Calculated properties

Experiment gives unstrained CrSi2 (hexagonal C40, P6222) a band gap of 0.4 eV (quoted from earlier experiments). LDA predicts that C40 chromium disilicide (-3.6% uniaxial strain along [0001], other dimensions held) has a theoretical VBM–CBM gap of 0.29 eV.
HSE06 predicts that NbIr7 (Fm-3m) (on the lattice of ZrIr7) has a theoretical VBM–CBM gap of 0.00 eV.
HSE06 predicts that Ga2STe2 (Cc) has a theoretical VBM–CBM gap of 2.32 eV.
DD-RSH-CAM predicts that ordered Sc0.5In0.5N (Pmmn) (at 4 GPa) has a theoretical VBM–CBM gap of 2.97 eV.
AM05 predicts that RbNaSe (P4/nmm) has a theoretical VBM–CBM gap of 2.00 eV.
LDA gives Zr2SSeTe2 (P3m1) (-3% biaxial strain in the (0001) plane) a theoretical VBM–CBM gap of 0.00 eV.
HSEsol gives CaMg5As4 (P-3m1) a theoretical VBM–CBM gap of 1.62 eV.
GGA-PBEsol predicts that RbTaOI4 (C2) has a theoretical VBM–CBM gap of 0.93 eV.
HSE06 gives K2SCl6 (C2/m) a theoretical VBM–CBM gap of 2.90 eV.
When unstrained BN (hexagonal, P63/mmc) is measured, the band gap is 6.0 eV. HSE06 gives w-boron nitride (+1.2% uniaxial strain along [11-20]) a theoretical VBM–CBM gap of 6.53 eV.
TM predicts that In2AlGaSe6 (P1) has a theoretical VBM–CBM gap of 1.27 eV.
sX-LDA gives ZrSi2C3 (Imm2) (+1.5% uniaxial strain along [010]) a theoretical VBM–CBM gap of 0.70 eV.
HSE06 gives B2PAs (P-4m2) (at 16 GPa) a theoretical VBM–CBM gap of 1.70 eV.
DD-RSH-CAM gives Zn3S2Te (I-4m2) (-1% uniaxial strain along [001]) a theoretical VBM–CBM gap of 2.51 eV.
HSE06 gives TiGeO4 (P2/c) (on the lattice of SnGeO4) a theoretical VBM–CBM gap of 3.66 eV.
GGA-PBEsol predicts that BaCa4Mg (P4/mmm) has a theoretical VBM–CBM gap of 0.00 eV.